Calculated properties

When LaScO2S in P4mm is calculated with GGA-PBEsol (remark: doubtful), the lattice thermal conductivity along the c axis at 300 K is 11.14 W/(m K).
When CuAu-ordered GaAlAs2 in P-4m2 (pressurized to 4 GPa) is calculated with r²SCAN (remark: doubtful: two programs disagree under PBEsol), the lattice thermal conductivity along the c axis at 300 K is 46.27 W/(m K). Experiment gives Al0.5Ga0.5As (alloy, F-43m) at ambient pressure a thermal conductivity of 11 W/(m K) (alloy).
We ran GGA-PBEsol on Cd8S5Te3 in P3m1 (remark: doubtful) and found that its lattice thermal conductivity along the c axis at 300 K is 1.839 W/(m K).
When In6AlAs6P in R3m is calculated with r²SCAN (remark: doubtful), the lattice thermal conductivity along the c axis at 300 K is 12.40 W/(m K).
We ran GGA-PBEsol on InBN2 in P-4m2 (remark: doubtful: two programs disagree under PBEsol) and found that its lattice thermal conductivity along the c axis at 300 K is 32.89 W/(m K).
We ran r²SCAN on CaCdC2N4 in R-3m (1/1 superlattice) and found that its lattice thermal conductivity along the c axis at 300 K is 5.359 W/(m K).
When Al5P4As in R3m is calculated with GGA-PBEsol (remark: doubtful), the lattice thermal conductivity along the c axis at 300 K is 25.21 W/(m K).
We ran rev-vdW-DF2 on 3R-WS2 in R3m (remark: doubtful: two programs disagree under rev-vdW-DF2) and found that its lattice thermal conductivity along the c axis at 300 K is 3.413 W/(m K). In experiments on WS2 (P63/mmc), the thermal conductivity is 1.7 W/(m K) (along c, 295 K).